GaTaS2Se2 in Pm / r²SCAN+D3(BJ) / theoretical density 5.763 g/cm3 / mean nearest-neighbour (NN) spacing 2.412 Å / lattice constant a 5.983 Å / cell length b 3.521 Å / cell length c 6.485 Å / conventional unit-cell parameter β 94.39 degrees
Mo₃TaS₆Se₂ in Pm, -1% biaxial strain in the (001) plane / PBE+D3(BJ) / longest Ta bond length in the first coordination shell 2.559 Å / strain component in the direction normal to (001) 0.335 %
SnTi₂Ba₃O₉ in P4/mmm, at 8 GPa / r2SCAN (remark: doubtful) / direction-averaged hole mass m_h (harmonic mean) 1.373 m₀
Mg₅S₂Se₃ in I-4m2 / optB86b-vdW / m_e* 0.23 m₀
AgCsO in I4/mmm / HSE06@PBE / computed band-gap energy 2.90 eV
Al₃CoTi₂ in Pmm2 / r2SCAN / mean density of states in a window of roughly ±0.4 eV centred on E_F 0.625 states/eV per atom / spin polarization near the Fermi level -2.85 % / largest atomic spin magnetic moment 1.326 Bohr magnetons
TiHfSrBaO₆ in F-43m / HSE06 / computed E_g^dir 4.005 eV
As₂S₃, ultrathin sheet, -2% uniaxial strain in its plane, at right angles to a shortest lattice vector / SCAN / ionisation energy 5.97 eV
CaSrAsI in Pmm2, +1% biaxial strain in the (001) plane / PBEsol / mean atomic volume 43.4 Å³ per atom
PtTiSi in F-43m / PBE / lowest zone-centre optic mode frequency (negative when imaginary) 247.7 1/cm / relative permittivity ε_r (electronic contribution, averaged over directions) 18.20 / n_avg (long-wavelength limit, mean over directions) 4.266 / double refraction (n_e − n_o) 0.000
δ-VN / r2SCAN / compression modulus 337 GPa [measured: VN (B1, Fm-3m): bulk modulus 268 GPa (film on MgO substrate)]
MoTi in Cmmm, +3% uniaxial strain along [001], other dimensions held / LDA (remark: without LO-TO splitting) / highest-frequency Γ mode without LO–TO splitting 225 1/cm
Pt₃La₃As₄ in I-43d / PET-MAD-S 1.6 (machine-learned potential) / lowest zone-centre optic mode frequency (negative when imaginary) 48.36 1/cm
sulvanite-type NbCu₃S₄ / PET-OMat-S (machine-learned potential) / mean atomic volume 21.0 Å³ per atom [measured: volume 20.80 Å³/atom (294 K, diffraction)]
GaCo₂Fe in Cmmm / r2SCAN / mean atomic volume 11.6 Å³ per atom [measured: GaCo2Fe (Fm-3m): volume 11.80 Å³/atom (diffraction)]
IrTaSi in Pnma / PET-OMat-S (machine-learned potential) / mean atomic volume 14.9 Å³ per atom [measured: volume 14.64 Å³/atom (diffraction)]